{"compound": "MgB₂GeO₆", "space_group": "R-3", "system": "(11-20) biaxial strain, ε∥ = +4.5%, ε⊥ = 0", "method": "r2SCAN meta-GGA", "computed VBM–CBM gap [eV]": 4.73}
{"compound": "Ta2NbMoC3", "space_group": "R3m", "method": "DFT-LDA", "computed VBM–CBM gap [eV]": 0.00}
{"compound": "MgHg₂Cd₂S₅", "space_group": "Imm2", "method": "DFT-LDA", "computed VBM–CBM gap [eV]": 0.37}
{"compound": "monoclinic GeAs", "space_group": "C2/m", "measured": "band gap = 0.8 eV (monoclinic layered, single crystal, 77 K, scanning tunnelling spectroscopy)", "method": "r2SCAN+rVV10", "computed VBM–CBM gap [eV]": 0.62}
{"compound": "CdMg2Zn2S2Te3", "space_group": "Cm", "method": "DFT (PBEsol)", "computed VBM–CBM gap [eV]": 1.10}
{"compound": "CuAl₂AsS₂", "space_group": "I-4m2", "system": "lattice fixed to that of CuAl₂AsSe₂", "method": "DFT (PBEsol)", "computed VBM–CBM gap [eV]": 0.49}
{"compound": "Ir2In2Al", "space_group": "C2/m", "method": "N12", "computed VBM–CBM gap [eV]": 0.00}
{"compound": "TiSTe", "space_group": "P3m1", "method": "HSE06 hybrid DFT", "computed VBM–CBM gap [eV]": 0.00}
{"compound": "Mg2CdZnSe4", "space_group": "P-4m2", "method": "HSE06 hybrid DFT", "computed VBM–CBM gap [eV]": 2.67}
{"compound": "Ba₂MgSb₂", "space_group": "Cmc2₁", "method": "HSE06 hybrid DFT", "computed VBM–CBM gap [eV]": 1.24}
{"compound": "zinc-blende ZnSe", "system": "+3.6% shear, axes [110] and [001]", "measured": "unstrained ZnSe (zincblende, F-43m): band gap = 2.67 eV", "method": "HSE06 hybrid DFT", "computed VBM–CBM gap [eV]": 2.31}
{"compound": "Bi₃AsSe₆", "space_group": "R3m", "system": "(0001) biaxial strain, ε∥ = +2%, ε⊥ = 0", "method": "HISS", "computed VBM–CBM gap [eV]": 0.67}
{"compound": "Al₂PSb", "space_group": "P3m1", "system": "at p = 2 GPa", "method": "r2SCAN meta-GGA", "computed VBM–CBM gap [eV]": 0.78}
{"compound": "Ga3B4P7", "space_group": "I-4m2", "system": "at 6 GPa", "method": "DFT-LDA", "remark": "doubtful: the gap is so narrow that the bands may be crossed or inverted", "computed VBM–CBM gap [eV]": 0.13}
{"compound": "In₂Al₃GaAs₄P₂", "space_group": "Cm", "system": "at p = 1 GPa", "method": "HSE06 hybrid DFT", "computed VBM–CBM gap [eV]": 1.46}
{"compound": "A15 Zr₃Sn", "measured": "band gap = 0 eV (A15, a metal, no gap)", "method": "WC", "computed VBM–CBM gap [eV]": 0.00}